Buckingham (force field) gives rutile (titanium(IV) oxide) (+1.5% biaxial strain in the (001) plane) (remark: without LO-TO splitting) a highest zone-center phonon of 827 cm⁻¹. In the lab, unstrained TiO2 (rutile, P42/mnm) shows a highest zone-centre phonon of 826 cm⁻¹ (B2g, highest Raman-active mode).
LAK predicts that rhombohedral PdNi in No. 166 (on the lattice of NiFe) has a magnetic moment of 0.52 μB per atom.
DFT (r2SCAN) gives trigonal Ni5Co6Mn in No. 156 a magnetic moment of 1.51 μB per atom.
DFT (PBE) gives monoclinic In4S5Se in No. 5 (+1.6% biaxial strain in the (010) plane) a volume of 23.8 Å³ per atom.
DFT (PBEsol) predicts that cubic In3TiN4 in No. 221 has a density of states within about 0.2 eV of the Fermi level of 0.392 states/eV per atom.
DFT (r2SCAN) gives Cu2ZnSnS4 in I-42m a computed band gap of 0.37 eV.
DFT (r2SCAN) predicts that tetragonal yttrium orthotantalate (YTaO4) in No. 115 has a volume of 11.4 Å³ per atom. In experiments on YTaO4 (P2/c), the volume is 12.21 Å³/atom (diffraction).
SevenNet-0 (machine-learned potential) predicts that Fe4B3 in C2/c has a volume of 8.6 Å³ per atom.
BLYP gives BaLaSn2O6 in R32 (at 6 GPa) a density of states within about 0.2 eV of the Fermi level of 0.105 states/eV per atom.
MACE-MPA-0 (machine-learned potential) predicts that rhombohedral MgB2TiO6 in No. 148 (remark: without LO-TO splitting) has a highest zone-center phonon of 1170 cm⁻¹.
DFT (PBE) predicts that orthorhombic silicon(IV) oxide (SiO2) in No. 74 (+0.8% biaxial strain in the (100) plane) (remark: doubtful) has a hole mass (harmonic mean over directions) of 1.880 m_e.
PET-OMAD-S (machine-learned potential) predicts that cubic vanadium monoboride (VB) in No. 225 (remark: without LO-TO splitting) has a highest zone-center phonon of 640 cm⁻¹.
DFT (PBEsol) predicts that tetragonal Ni3Pt3Mn2 in No. 99 (+1% uniaxial strain along [100]) has a magnetic moment of 1.15 μB per atom.
DFT (PBEsol) predicts that tetragonal SnNbSr2O6 in No. 87 has a density of 5.867 g/cm³, a mean distance to the nearest neighbour of 2.128 Å, a lattice constant a of 5.722 Å, a lattice constant c of 8.347 Å and a mean distance from the Nb site to its 6 nearest neighbours of 1.996 Å.
PBE+D3(BJ) predicts that trigonal MoSSe in No. 164 has an elastic constant C33 of 65.80 GPa, an elastic constant C44 of 20.99 GPa and a Poisson's ratio (Hill average) of 0.207.
DFT (r2SCAN) gives cubic double perovskite WCdSr2O6 in No. 225 (at 2 GPa) a volume of 13.9 Å³ per atom.